Simulation summary

HISS+SOC predicts that Ga₄NbRh₆Ti (#65) has a calculated bandgap energy of 0.00 eV.
HISS predicts that Al₃MoRu₄ (#123) has an average volume per atom of 13.3 A^3/atom.
DFT-PBEsol gives Ag₂Ca₃Ga (#123) (biaxially strained by -1% in the (100) plane) a density of states N(E) averaged over approximately EF ± 0.2 eV of 0.610 states/eV per atom, an elastic strain energy of 1.352 meV atom⁻¹ and an avg. in-plane stress (+ = tension) of -0.830 GPa.
DFT-PBEsol gives Hf2AlC MAX phase (P63/mmc) an average volume per atom of 16.3 A^3/atom.
DFT-HSE06 predicts that CdPbSe₄Zn (#82) has a calculated bandgap energy of 1.10 eV.
LAK gives TiW2Cu (P4mm) a density of states N(E) averaged over approximately EF ± 0.2 eV of 0.971 states/eV per atom and a mean Fermi velocity ⟨vF⟩ of 2.148 10⁵ m/s.
DFT-r2SCAN gives As₃GaIn₃P (#123) (biaxially strained by +1.2% in the (001) plane) an a-axis lattice constant of 3.984 Å, a length of lattice vector c of 11.03 Å, a density of 6.355 g/cm3, an average distance from each atom to its closest neighbor of 2.708 Å, a minimum distance from As to its nearest neighbors of 2.631 Å and a longest As–X distance (X = first-shell neighbor) of 2.884 Å.
PET-MAD-S 1.6 (machine-learned potential) gives Mo₃Ta₄ (#139) a B0 of 177 GPa.
OFR2 gives Al₅Pt₃Ti (#44) (+3% [100] uniaxial strain) a density of states N(E) averaged over approximately EF ± 0.2 eV of 0.560 states/eV per atom.
DFT-r2SCAN gives Al₂As₃B₂P (#8) a CBM effective mass of 0.28 m_0.
DFT-PBEsol gives CdIn₃Mg₄ (#123) a ΔHf of -0.13 eV per atom.
DFT-r2SCAN gives Ca₃O₆Rh (#225) a density of 3.983 g/cm3, an average distance from each atom to its closest neighbor of 2.113 Å, an a-axis lattice constant of 8.104 Å and an average distance from the Rh site to its 6 nearest neighbors of 1.889 Å.
DFT-HSE06 predicts that CdMgSeTe (#31) has an average volume per atom of 30.6 A^3/atom.
GW (G0W0@HSE06) predicts that La₂MoO₆ (#121) has a calculated smallest direct gap of 6.134 eV. In experiments on it, the band gap is 3.65 eV (powder, absorption edge from reflection spectrum).
DFT-HSE06 gives Ag₂CdS₂Se₂Si (#5) (biaxially strained by +1.6% in the (001) plane) an a-axis lattice constant of 13.33 Å, a lattice parameter b of 5.774 Å, a length of lattice vector c of 5.594 Å, a density of 4.930 g/cm3, an average distance from each atom to its closest neighbor of 2.342 Å and a minimum distance from Cd to its nearest neighbors of 2.594 Å.
DFT-r2SCAN predicts that MnO₆SrW (#149) has a c33 of 119.7 GPa, a c44 of 41.55 GPa, a maximum site-projected spin moment of 2.645 μ_B, a Poisson's ratio (Hill) of 0.304, a longitudinal acoustic velocity (polycrystalline average) of 5.489 km/s and a transverse acoustic velocity vT in polycrystalline form of 2.913 km/s.
HSE12 gives La2RhNiB2N2 (P-4m2) a frequency of the lowest Γ-point optical mode (negative values denote imaginary frequencies) of 119.2 cm^-1.
DFT-r2SCAN predicts that La₄Tl₃ (#148) has a ΔHf of -0.47 eV per atom.
GW (G0W0@r²SCAN) predicts that Ag4Ge2S4TeSe (Cm) (+2% biaxial strain in the (001) plane, other dimensions held) has a calculated bandgap energy of 1.25 eV.
DFT-r2SCAN predicts that As₂BGa₂P (#44) (biaxially strained by +1% in the (001) plane) has a CBM effective mass of 0.30 m_0.
DFT-PBEsol predicts that Ni₂PdPt₂Ru (#99) has a density of 15.04 g/cm3 and an average distance from each atom to its closest neighbor of 2.571 Å.
DFT-HSE06 gives Au₂CdS₃SiTe (#8) an average volume per atom of 24.3 A^3/atom.
DFT-HSE06 predicts that Cs₂O₃Se (#150) has a calculated bandgap energy of 5.50 eV.
DFT-HSE06 gives Sr2Ag2MgO2Se2 (I4/mmm) a frequency of the lowest Γ-point optical mode (negative values denote imaginary frequencies) of 49.85 cm^-1.
HSE12s gives ZrWNbC3 (P3m1) a density of states N(E) averaged over approximately EF ± 0.2 eV of 0.281 states/eV per atom.
DFT-PBEsol gives BaO₅Ti₂ (#12) ([100]–[010] shear strain: +3.38%) an elastic strain energy of 3.763 meV atom⁻¹ and a shear stress of 2.855 GPa.
DFT-r2SCAN predicts that Sc3Ga (P63/mmc) has a density of states N(E) averaged over approximately EF ± 0.2 eV of 1.602 states/eV per atom.
DFT-HSE06 predicts that Br₂HTl (#140) has a ΔHf of -0.65 eV per atom.
r²SCAN+D3(BJ)-ATM predicts that K₂Li₄O₆U (#164) has an average volume per atom of 13.3 A^3/atom. When it is measured, the volume is 13.64 Å³/atom (diffraction).
DFT (LDA) predicts that half-Heusler GeNiTi (#216) (uniaxial [111] strain of +2.4%, laterally clamped) has a hole effective mass (harmonic mean over directions) of 0.870 m_0, an elastic strain energy of 6.684 meV atom⁻¹ and an axial stress under uniaxial loading (tensile positive) of 7.062 GPa.
DFT (LDA) gives VTe2 (R3m) a mean Fermi velocity ⟨vF⟩ of 2.129 10⁵ m/s.
DFT-r2SCAN gives cotunnite HfO2 (Pnma) (-1.5% biaxial strain in the (001) plane) a calculated smallest direct gap of 3.906 eV. Experimentally, unstrained HfO2 (monoclinic, P21/c) has a smallest direct gap of 5.61 eV (powder, 300 K, diffuse reflectance).